Simulation summary

[DFT (LDA)] tetragonal As2BaNi2 (I4/mmm): volume = 18.8 Å³ per atom
[PET-OMat-S+D3(BJ) (machine-learned potential)] ordered Ge0.5Si0.5O2 (Cmmm), -1% (001) biaxial strain: volume = 8.6 Å³ per atom
[DFT (PBE)] Te5Tl2 (I4/m): volume = 37.6 Å³ per atom
[DFT (r2SCAN)] CsW3Cl9 (P-3), -0.8% biaxial strain in the (0001) plane: volume = 26.4 Å³ per atom
[SevenNet-l3i5 (machine-learned potential)] ordered Ti0.5Zr0.5O2 (P4/mmm): volume = 10.4 Å³ per atom
[DFT (LDA)] ordered GeS0.2Se0.4Te0.4 (Cm), -3% (001) biaxial strain: volume = 22.4 Å³ per atom
[DFT (PBEsol)] Co3Ni3Sb2 (P4mm): volume = 12.3 Å³ per atom
[DFT (r2SCAN)] LiTaO3 (R-3c), at 8 GPa: volume = 10.2 Å³ per atom; vs lab value: LiTaO3 (R3c) at ambient pressure: volume 10.56 Å³/atom (diffraction)
[DFT (PBE)] WMoN2 (Pmm2): volume = 10.3 Å³ per atom
[DFT (r2SCAN)] AlN5Nb4 (C2/m), -2% (100) biaxial strain: volume = 10.2 Å³ per atom
[DFT (LDA)] L11 CuPt, uniaxial [0001] strain of +1%: volume = 13.1 Å³ per atom
[DFT (PBEsol)] ordered Cd0.5Zn0.5 (Fd-3m): volume = 18.1 Å³ per atom
[SevenNet-l3i5 (machine-learned potential)] ordered SbAl0.5Ga0.5N2 (Pm): volume = 15.0 Å³ per atom
[DFT (r2SCAN)] C14 Os2Sc, uniaxial [1-100] strain of +0.5%: volume = 16.6 Å³ per atom
[DFT (PBE)] AgBr2Co (R3m): volume = 25.1 Å³ per atom
[DFT (PBE)] InSb-IV (Cmcm): volume = 29.9 Å³ per atom; vs lab value: InSb (F-43m): volume 33.85 Å³/atom (diffraction)